Task: estimate the r²SCAN+rVV10 result for Cs2Te6ThU in Fm-3m, No. 225.
Answer: energy of formation -1.11 eV per atom

Experimentally, KLiSO4 (P63) has a volume of 14.12 Å³/atom (diffraction).
Q: What does HSE give for potassium lithium sulphate in R3, No. 146?
A: The volume is 14.9 Å³ per atom.

Q: What does r²SCAN give for CaFe3O8Y in P1, No. 1?
A: The largest atomic moment is 3.78 μB, the magnetisation is 0.00 T and the lead of parallel spins over the best other order is -84 meV per magnetic atom.

Task: estimate the r²SCAN result for CeMn2Ge2N in P4/mmm.
Answer: volume 15.7 Å³ per atom

Task: estimate the r²SCAN result for Ag15Gd4In5 in R3m, No. 160.
Answer: energy above competing phases 43 meV/atom and states at Fermi level 0.25 per eV per atom

Task: estimate the r²SCAN result for Br2Ni2Te in R3m, No. 160.
Answer: energy of formation -0.43 eV per atom

Task: estimate the r²SCAN+U result for Cu2FeCrO4 in P2/m (remark: the magnetic order is undecided).
Answer: net moment 0.25 μB per atom

Q: What does r²SCAN give for Cu2Mn2PSb in P4mm, No. 99?
A: The energy of formation is -0.15 eV per atom.